First-principles data

* RuRh (space group R3̄m, no. 166), (112̄0) slab, film thickness 4.0 Å: PET-OMAD-S (machine-learned potential) surface energy 2.92 J/m2
* Ta2NbC3 (space group C2/m), W substituting for Nb, 1 in 5: DFT-PBE substitution energy 1.66 eV
* face-centered cubic platinum: DFT-PBEsol density of states within about 0.4 eV of the Fermi level 1.525 states/eV per atom
* In₂ScAlN₄ (space group Cm, no. 8): PET-OMat-S (machine-learned potential) energy of formation -0.70 eV/atom
* HfTiSi₄ (space group Amm2, no. 38), (010) slab, film thickness 7.2 Å: PET-OMAD-S (machine-learned potential) surface energy 2.02 J/m2
* CoNiAl2 (space group P2/m), Cu substituting for Ni, 25% Cu: DFT-PBE lattice constant a 4.225 Å, lattice constant b 2.726 Å, lattice constant c 4.716 Å, mean distance from the doped site to its 12 nearest neighbours 2.636 Å, change in volume per atom 0.870 %
* O3-sodium ferrite: PET-OMat-S (machine-learned potential) (remark: not the ground state) volume 11.0 Å³/atom; vs expt.: NaFeO2 (Pna21): volume = 13.60 Å³/atom (diffraction)
* HfZrN₂ (space group I4₁/amd, no. 141), (001) slab, film thickness 4.6 Å: PET-OMat-S (machine-learned potential) surface energy 1.24 J/m2
* NaBeAs (space group P6₃/mmc, no. 194), (112̄0) slab, film thickness 3.8 Å: DFT-PBEsol ionization energy 4.29 eV
* wurtzite zinc sulfide (space group P6₃mc, no. 186), (112̄0) slab, film thickness 5.8 Å: WC (remark: doubtful: it includes the strain energy of another functional's geometry) surface energy 0.58 J/m2
* Hf₂TiC₃ (space group I4/mmm, no. 139), (001) slab, film thickness 13.5 Å: r2SCAN+rVV10 density of states within about 0.2 eV of the Fermi level 0.132 states/eV per atom
* Ni₂AlAs (space group Pmc2₁, no. 26), (010) slab, film thickness 11.4 Å: DFT-PBE density of states within about 0.2 eV of the Fermi level 0.512 states/eV per atom
* PdNiGe₂ (space group Pmn2₁, no. 31), (100) slab, film thickness 7.1 Å: DFT-PBE mean distance to the nearest neighbour 2.394 Å, distance between the film's outermost nuclei 5.307 Å, shortest distance between two atoms 2.315 Å
* Si2C (space group Imm2), (100) surface, 4.8 Å film: Tersoff (force field) surface energy 1.70 J/m2
* orthorhombic germanium selenide, two-dimensional crystal, 4-layer slab: HSE06@PBE computed band gap 1.26 eV; vs expt.: GeSe (Pnma): band gap = 1.26 eV (nanostructure, 4 layers, diffuse reflectance)
* B2 MgY (space group Pm-3m), (110) surface, 16.1 Å film: SevenNet-0 (machine-learned potential) surface energy 0.63 J/m2